[r2SCAN] ThRhGa in P-62m, (10-10) surface, 12.3 Å film: surface energy = 1.51 J m-2
[PBEsol] CdHgCa2S4 in P3m1, P_{S} (next to 1 Ca and 3 Cd), 25% P: computed electronic gap between occupied and empty levels = 0.000 eV
[PBE] ScAlN2 (11-20) surface in P3m1, 5.0 Å film: surface energy = 1.56 J m-2
[optB88-vdW] La3Mg (111) surface in Pm-3m, 5.8 Å film: N(E) within ~0.2 eV of E_F = 1.425 states/eV per atom
[LDA (VWN)] ZrTiN2 in Pmmn: N(E) within ~0.2 eV of E_F = 0.376 states/eV per atom
[PBEsol] PbSiGe2 in P-4m2: a = 4.145 Å, lattice constant c = 6.013 Å, density = 6.117 g/cm3, average nearest-neighbor distance ⟨d_NN⟩ = 2.508 Å, mean interatomic distance between germanium and its 4 nearest neighbouring atoms = 2.565 Å
[PBEsol] L12 Pt3Fe in Pm-3m (remark: not the ground state): largest on-site spin moment = 3.231 μB; vs observed: ordered moment 3.3 μB (Cu3Au type, for Fe, atomically ordered, neutron diffraction)
[PBE+D3(BJ)] Pt2S2SeTe in Pm: N(E) within ~0.4 eV of E_F = 0.243 states/eV per atom
[WC] Ge2SSe in P2_1/m, isolated sheet, 4 layers: computed band gap = 1.01 eV; vs observed: bulk Ge2SSe (alloy, Pnma): band gap 1.38 eV (polarised absorption and photoreflectance)
[PBEsol] TaNbO5 in Pmc2_1, neutral V_{Ta}, 28-atom cell: computed width of the largest electronic gap close to E_F = 1.912 eV, computed electronic gap between occupied and empty levels = 0.000 eV
[PBE] Mo3ReS8 in Pmm2, I_{S} (site 1 of 4), 1 in 16 (remark: doubtful): N(E) within ~0.4 eV of E_F = 0.194 states/eV per atom
[MACE-MPA-0 (machine-learned potential)] Cs4BiNbBr12 in R-3m: V/N = 41.8 Å³/atom
[r2SCAN] Sr2Sc2CAs2 in P-6m2: N(E) within ~0.4 eV of E_F = 0.226 states/eV per atom
[PET-OMat-S (machine-learned potential)] AuCuSn2 in Pnnm: lowest zone-centre optic mode frequency (negative when imaginary) = 50.74 cm⁻¹
[RPBE] HfTiSi4 (110) surface in F222, 8.5 Å film (remark: doubtful: it includes the strain energy of another functional's geometry): surface energy = 2.03 J m-2
[PBE] TaSnS2 in P6_3/mmc, I_{S}, 1 in 16 (remark: doubtful): N(E) within ~0.4 eV of E_F = 0.280 states/eV per atom